First-principles data

PBEsol run on monoclinic NaB3O5 (P2_1/c, #14) finished: a = 9.019 Å, lattice parameter b = 11.082 Å, lattice parameter c = 12.122 Å, lattice angle β = 90.56 degrees
vdW-DF3-opt2 run on orthorhombic OsB2 (Pmmn) finished: a = 2.875 Å, lattice parameter b = 4.687 Å, lattice parameter c = 4.085 Å [expt.: a = 4.685, b = 2.873, c = 4.077 Å (orthorhombic, powder XRD, on the paper's own axes)]
rVV10 run on orthorhombic Cs2Sb (Pnma, #62) finished: a = 16.195 Å, lattice parameter b = 6.372 Å, lattice parameter c = 11.248 Å [expt.: a = 15.985, b = 6.319, c = 10.995 Å (diffraction, on the paper's own axes)]
MS2 run on CdCl2-type CoCl2 finished: a = 3.560 Å, lattice parameter c = 18.444 Å [expt.: a = 3.553, c = 17.39 Å (CdCl2 type)]
r2SCAN+D4 run on cubic Nb3Au (Pm-3n, #223) finished: a = 5.208 Å [expt.: a = 5.21 Å (A15)]
PBE run on hexagonal Hf5Sn3 (P6_3/mcm, #193) finished: a = 8.445 Å, lattice parameter c = 5.727 Å [expt.: a = 8.391, c = 5.823 Å (diffraction)]
optB88-vdW run on monoclinic KB3O5 (P2_1/c, #14) finished: a = 9.251 Å, lattice parameter b = 6.664 Å, lattice parameter c = 21.077 Å, lattice angle β = 94.81 degrees
r2SCAN run on CaC2 (I4/mmm) finished: a = 3.866 Å, lattice parameter c = 6.393 Å [expt.: a = 3.88 Å]
LDA run on farringtonite Mg3(PO4)2 (P21/c) finished: a = 5.050 Å, lattice parameter b = 8.105 Å, lattice parameter c = 8.749 Å, lattice angle β = 121.11 degrees [expt.: a = 5.079 Å (298 K, powder XRD, on the paper's own axes)]
LAK run on post-perovskite CaIrO3 finished: a = 3.199 Å, lattice parameter b = 9.937 Å, lattice parameter c = 7.312 Å [expt.: a = 3.135, b = 9.877, c = 7.296 Å (100 K, diffraction, on the paper's own axes)]
r2SCANh run on orthorhombic LiMnPO4 (Pnma, #62) finished: a = 10.394 Å, lattice parameter b = 6.080 Å, lattice parameter c = 4.714 Å [expt.: a = 10.419, b = 6.088, c = 4.73 Å (150 K, four-circle X-ray diffraction, on the paper's own axes)]
PBEsol run on TiN finished: a = 4.204 Å [expt.: a = 4.24 Å (cubic, 298 K)]
r2SCAN run on melilite-type Sr2CdGe2OS6 finished: a = 9.671 Å, lattice parameter c = 6.243 Å [expt.: a = 9.608 Å (single crystal, 296 K, single-crystal X-ray diffraction)]
HSE06 run on orthorhombic La3CuO2S3 (Pnma, #62) finished: a = 14.043 Å, lattice parameter b = 3.934 Å, lattice parameter c = 12.549 Å [expt.: a = 14.032, b = 3.934, c = 12.521 Å (diffraction, on the paper's own axes)]
BLYP run on α-Co2SiO4 finished: a = 10.529 Å, lattice parameter b = 6.044 Å, lattice parameter c = 4.875 Å [expt.: a = 10.296, b = 5.998, c = 4.781 Å (diffraction, on the paper's own axes)]
RPBE run on orthorhombic CsSnI3 (Pnma, #62) finished: a = 9.103 Å, lattice parameter b = 12.818 Å, lattice parameter c = 8.990 Å [expt.: a = 10.35, b = 4.763, c = 17.684 Å (300 K, X-ray diffraction, on the paper's own axes)]